Ga4BAs3Sb2 in No. 8 | DFT (PBEsol) | heat of formation -0.10 eV atom⁻¹
Co2LaMgSb2 in No. 164 | DFT (PBEsol) | heat of formation -0.51 eV atom⁻¹
Au3YSi2 in No. 191 | DFT (r2SCAN) | heat of formation -0.24 eV atom⁻¹
In2Cu3Co in No. 8 | hybrid DFT (HSE06) (remark: doubtful: it includes the strain energy of another functional's geometry) | heat of formation 0.06 eV atom⁻¹
zirconium dialuminide in No. 141 | DFT (r2SCAN) | heat of formation -0.57 eV atom⁻¹ [lab value: ZrAl2 (C14 Laves, MgZn2 type (hP12), P63/mmc): formation enthalpy = -168.9 kJ/mol (298 K, solution calorimetry in liquid Al)]
Sb2WO6 in No. 12 | DFT (PBEsol) | heat of formation -1.70 eV atom⁻¹
AuSi4P2 in No. 12 | DFT (PBEsol) | heat of formation 0.01 eV atom⁻¹
Zn2GeTe4 in No. 121 | PET-OMAD-S (machine-learned potential) | heat of formation -0.21 eV atom⁻¹
NaSmSe2 in R-3m | PET-OMat-S (machine-learned potential) | heat of formation -1.70 eV atom⁻¹
W3SnS7Te in No. 156 | DFT (r2SCAN) (remark: doubtful: it includes the strain energy of another functional's geometry) | heat of formation -0.52 eV atom⁻¹
CoNbW6Ta2 in No. 38 | MACE-MPA-0 (machine-learned potential) | heat of formation 0.03 eV atom⁻¹
CrLi2RbO4 in No. 121, spins ferromagnetic | vdW-DF-cx (remark: doubtful: it includes the strain energy of another functional's geometry) | heat of formation -2.20 eV atom⁻¹
Mo6AlSi in P4/mmm | DFT (PBEsol) | heat of formation 0.04 eV atom⁻¹
Ti3Si in Fm-3m | DFT-LDA | heat of formation -0.39 eV atom⁻¹
Pt5V3 in No. 65 | hybrid DFT (HSE06) (remark: doubtful: it includes the strain energy of another functional's geometry) | heat of formation -0.56 eV atom⁻¹
copper cobalt tin selenide in No. 121 | vdW-DF-cx (remark: doubtful: it includes the strain energy of another functional's geometry) | heat of formation -0.17 eV atom⁻¹
trinickel carbide in No. 182 | RPA@r2SCAN (remark: doubtful: it includes the strain energy of another functional's geometry) | heat of formation 0.13 eV atom⁻¹ [lab value: Ni3C (R-3c): formation enthalpy = 38.5 kJ/mol (298 K)]
La2Au6Zn in P-3m1 | optB88-vdW | heat of formation -0.61 eV atom⁻¹
Ni2Ag3Ti3 in No. 166 | DFT (PBEsol) | heat of formation 0.09 eV atom⁻¹
OsCrKO6 in No. 149 | DFT (PBEsol) (remark: doubtful) | heat of formation -1.48 eV atom⁻¹
Ga5N3As2 in No. 160 | DFT (r2SCAN) | heat of formation -0.23 eV atom⁻¹
Ba2BiPbS6 in P4/mmm | DFT (PBEsol) | heat of formation -0.81 eV atom⁻¹
ordered PbMg0.5Zn0.5S2 in No. 6 | MS2 (remark: doubtful: it includes the strain energy of another functional's geometry) | heat of formation -0.76 eV atom⁻¹
InCo4Sc5 in No. 123 | PET-OMat-S (machine-learned potential) | heat of formation -0.38 eV atom⁻¹
BiScCaRaO6 in No. 216 | DFT (r2SCAN) | heat of formation -2.56 eV atom⁻¹
Pd2MnTa in No. 139 | DFT (PBEsol) (remark: not the ground state) | heat of formation -0.29 eV atom⁻¹
CuNiPdSb in No. 47 | DFT-LDA | heat of formation -0.14 eV atom⁻¹
Cu2Pd5Sb in No. 139 | OFR2 (remark: doubtful: it includes the strain energy of another functional's geometry) | heat of formation -0.25 eV atom⁻¹
CuNi2Rh3 in No. 156 | vdW-DF (remark: doubtful: it includes the strain energy of another functional's geometry) | heat of formation 0.11 eV atom⁻¹
TiTaCo4Ni2 in Pmm2 | PET-OMat-S (machine-learned potential) | heat of formation -0.31 eV atom⁻¹
AuNi3Hf4 in No. 6 | DFT (PBEsol) | heat of formation -0.48 eV atom⁻¹
Al3Ga2NP4 in No. 160 | hybrid DFT (HSE06) | heat of formation -0.58 eV atom⁻¹